Simulation summary

formula  symmetry  system  theory  remark  result  lab value
WTe2  -  2D sheet, +1% in-plane uniaxial strain perpendicular to the shortest lattice vector  PBE  -  average DOS within approximately ±0.2 eV of the Fermi level 0.178 states/eV per atom  -
hcp Re  P63/mmc  -  LDA  -  average DOS within approximately ±0.2 eV of the Fermi level 0.876 states/eV per atom; average Fermi velocity 5.453 10⁵ m/s  -
InAgTe2  P-421m  +1.5% biaxial strain in the (100) plane  vdW-DF-cx  doubtful  average DOS within approximately ±0.2 eV of the Fermi level 0.249 states/eV per atom  -
MoReTe4  P-6m2  -  r2SCAN  -  average DOS within approximately ±0.2 eV of the Fermi level 0.328 states/eV per atom; spin polarisation near the Fermi level 78.84 %; maximum local spin moment 1.000 μ_B  -
orthorhombic CaCdZn  Ima2  -  WC  -  average DOS within approximately ±0.2 eV of the Fermi level 0.573 states/eV per atom  -
orthorhombic TaRuP2  Pmm2  constrained to the TaNbP2 lattice  LDA  -  average DOS within approximately ±0.2 eV of the Fermi level 0.626 states/eV per atom  -
orthorhombic Si4C3Ge  Amm2  -  WC  -  average DOS within approximately ±0.2 eV of the Fermi level 0.106 states/eV per atom  -
cubic GaAlO3  Pm-3m  -  revPBE+D3  -  average DOS within approximately ±0.2 eV of the Fermi level 0.420 states/eV per atom  -
rhombohedral YTiO3  R-3c  -  PBE  -  average DOS within approximately ±0.2 eV of the Fermi level 0.367 states/eV per atom; spin polarisation near the Fermi level 88.44 %; maximum local spin moment 0.707 μ_B  YTiO3 (Pnma): ordered moment = 0.753 μB (for Ti, 2 K, neutron powder diffraction)
AgZnSi  P-6m2  -  rSCAN  -  average DOS within approximately ±0.2 eV of the Fermi level 0.189 states/eV per atom  -
tetragonal CsMn2P2  I4/mmm  -  PBEsol  -  average DOS within approximately ±0.2 eV of the Fermi level 0.659 states/eV per atom; spin polarisation near the Fermi level -65.41 %; maximum local spin moment 1.695 μ_B  ordered moment = 2.94 μB (for Mn, at 3.5 K, by neutron diffraction, on a powder)
tetragonal AuCl  I4/mmm  -  r²SCAN+D3(BJ)  -  average DOS within approximately ±0.2 eV of the Fermi level 0.299 states/eV per atom; average Fermi velocity 5.971 10⁵ m/s  -
rhombohedral Sb  R-3m  at 3 GPa  MS2  doubtful  average DOS within approximately ±0.2 eV of the Fermi level 0.181 states/eV per atom  -
NaCl-type YSe  -  -1.2% (001) biaxial strain  PBEsol  -  average DOS within approximately ±0.2 eV of the Fermi level 0.476 states/eV per atom; average Fermi velocity 8.638 10⁵ m/s; strain energy 5.061 meV per atom; mean in-plane stress (negative in compression) -3.020 GPa  -
trigonal HgSiBi2  P3m1  at a pressure of 6 GPa  revPBE  -  average DOS within approximately ±0.2 eV of the Fermi level 0.466 states/eV per atom; average Fermi velocity 5.210 10⁵ m/s  -
rhombohedral BiSbSe3  R3m  at a pressure of 4 GPa  vdW-DF-cx  -  average DOS within approximately ±0.2 eV of the Fermi level 0.223 states/eV per atom  -